First-principles data

rock-salt SnAs in Fm-3m / PET-OMat-S (machine-learned potential) / longitudinal speed of sound in a polycrystal: 4.205 km/s / transverse speed of sound in a polycrystal: 2.414 km/s / elastic Debye temperature: 275.4 K [measured: Debye temperature = 235 K (calorimetric)]
Hf$_{3}$NbC$_{4}$ in Pm-3m / MACE-MPA-0 (machine-learned potential) / longitudinal speed of sound in a polycrystal: 7.043 km/s / transverse speed of sound in a polycrystal: 4.222 km/s / elastic Debye temperature: 602.9 K
CaLaFe$_{2}$O$_{6}$ in Fm-3m / MACE-MPA-0 (machine-learned potential) / longitudinal speed of sound in a polycrystal: 7.075 km/s / transverse speed of sound in a polycrystal: 3.926 km/s / elastic Debye temperature: 570.9 K
PtSn in Pm-3m / SevenNet-l3i5 (machine-learned potential) / longitudinal speed of sound in a polycrystal: 2.959 km/s / transverse speed of sound in a polycrystal: 0.304 km/s / elastic Debye temperature: 38.63 K
MoO$_{3}$ in Pm-3m / PET-MAD-S 1.6 (machine-learned potential) / longitudinal speed of sound in a polycrystal: 9.026 km/s / transverse speed of sound in a polycrystal: 4.993 km/s / elastic Debye temperature: 693.4 K [measured: MoO3 (Pnma): Debye temperature = 340 K (calorimetric, specific heat)]
β-HgS / BLYP / longitudinal speed of sound in a polycrystal: 3.026 km/s / transverse speed of sound in a polycrystal: 1.493 km/s / elastic Debye temperature: 162.3 K [measured: HgS (cinnabar, P3121): longitudinal speed of sound = 2.4 km/s, transverse speed of sound = 1.27 km/s; HgS (phase not stated): Debye temperature = 152 K (calorimetric, extrapolated to 0 K)]
Li$_{3}$VS$_{4}$ in P-43m / PET-OMat-S (machine-learned potential) / longitudinal speed of sound in a polycrystal: 3.493 km/s / transverse speed of sound in a polycrystal: 1.870 km/s / elastic Debye temperature: 208.6 K
MgW$_{2}$ in Fd-3m / PET-OMAD-S (machine-learned potential) / longitudinal speed of sound in a polycrystal: 4.862 km/s / transverse speed of sound in a polycrystal: 2.626 km/s / elastic Debye temperature: 334.9 K
antiperovskite Sc$_{3}$AlC in Pm-3m / DFT (PBE) / longitudinal speed of sound in a polycrystal: 8.213 km/s / transverse speed of sound in a polycrystal: 5.152 km/s / elastic Debye temperature: 640.9 K
pyrite-type SnO2 in Pa-3 / PET-OMat-S (machine-learned potential) / longitudinal speed of sound in a polycrystal: 6.636 km/s / transverse speed of sound in a polycrystal: 3.677 km/s / elastic Debye temperature: 539.5 K [measured: SnO2 (rutile, P42/mnm): longitudinal speed of sound = 6.91 km/s (polycrystal), transverse speed of sound = 3.75 km/s (polycrystal), Debye temperature = 554.8 K (298 K, from elastic constants, Hill average of measured single-crystal constants)]
TiSiO$_{4}$ in F-43m / SevenNet-0 (machine-learned potential) / longitudinal speed of sound in a polycrystal: 9.002 km/s / transverse speed of sound in a polycrystal: 3.632 km/s / elastic Debye temperature: 444.6 K
alpha-Ti in P63/mmc / AM05 / longitudinal speed of sound in a polycrystal: 6.101 km/s / transverse speed of sound in a polycrystal: 2.984 km/s / elastic Debye temperature: 389.0 K [measured: longitudinal speed of sound = 5.99 km/s (298 K), transverse speed of sound = 3182 m/s (293 K), Debye temperature = 420 K (α, calorimetric)]
Cs2MnCl6 in Fm-3m / MACE-MPA-0 (machine-learned potential) / longitudinal speed of sound in a polycrystal: 2.096 km/s / transverse speed of sound in a polycrystal: 1.299 km/s / elastic Debye temperature: 133.2 K
rock-salt MgO / PET-OMat-S (machine-learned potential) / longitudinal speed of sound in a polycrystal: 9.420 km/s / transverse speed of sound in a polycrystal: 5.795 km/s / elastic Debye temperature: 894.5 K [measured: longitudinal speed of sound = 9.699 km/s (rock salt, 298 K, Hill average of single-crystal elastic constants, ultrasonic pulse), transverse speed of sound = 5.76 km/s (293 K), Debye temperature = 936 K (periclase, 298 K, from elastic constants, from room-temperature elastic moduli)]
PbSb in Fm-3m, at the lattice parameters of PbBi / DFT (PBE) / longitudinal speed of sound in a polycrystal: 2.498 km/s / transverse speed of sound in a polycrystal: 1.367 km/s / elastic Debye temperature: 138.9 K
Pt3Zn in Pm-3m, on the lattice of Pt3Sn / CHGNet 0.3.0 (machine-learned potential) / longitudinal speed of sound in a polycrystal: 3.259 km/s / transverse speed of sound in a polycrystal: 0.583 km/s / elastic Debye temperature: 77.58 K
SrSn$_{3}$Te$_{4}$ in Pm-3m / SevenNet-0 (machine-learned potential) / longitudinal speed of sound in a polycrystal: 3.342 km/s / transverse speed of sound in a polycrystal: 1.831 km/s / elastic Debye temperature: 185.3 K
MgCdGa$_{4}$O$_{8}$ in F-43m / MACE-MPA-0 (machine-learned potential) / longitudinal speed of sound in a polycrystal: 6.466 km/s / transverse speed of sound in a polycrystal: 3.307 km/s / elastic Debye temperature: 490.9 K
RuCuAl in F-43m / vdW-DF2 (remark: doubtful) / longitudinal speed of sound in a polycrystal: 4.495 km/s / transverse speed of sound in a polycrystal: 1.022 km/s / elastic Debye temperature: 136.4 K
In$_{3}$GaP$_{4}$ in P-43m, at the lattice parameters of In$_{3}$GaAs$_{4}$ / DFT (PBEsol) / longitudinal speed of sound in a polycrystal: 4.471 km/s / transverse speed of sound in a polycrystal: 2.783 km/s / elastic Debye temperature: 305.1 K
CdSnAs$_{2}$ in R-3m / revPBE / longitudinal speed of sound in a polycrystal: 3.791 km/s / transverse speed of sound in a polycrystal: 1.952 km/s / elastic Debye temperature: 224.3 K [measured: CdSnAs2 (I-42d): transverse speed of sound = 2.06 km/s, Debye temperature = 234 K (from data near 4 K, thermal conductivity)]
Ac$_{2}$ZnSn in Fm-3m / PET-OMat-S (machine-learned potential) / longitudinal speed of sound in a polycrystal: 2.784 km/s / transverse speed of sound in a polycrystal: 1.413 km/s / elastic Debye temperature: 148.1 K
NbFe2Al in Fm-3m, on the lattice of VFe2Al / MACE-MPA-0 (machine-learned potential) / longitudinal speed of sound in a polycrystal: 8.474 km/s / transverse speed of sound in a polycrystal: 4.504 km/s / elastic Debye temperature: 659.4 K
In$_{2}$Al$_{2}$As$_{2}$SbP in P1, ordered, space group P1, 67% unlike pairs / MACE-MPA-0 (machine-learned potential) / longitudinal speed of sound in a polycrystal: 4.606 km/s / transverse speed of sound in a polycrystal: 2.422 km/s / elastic Debye temperature: 269.0 K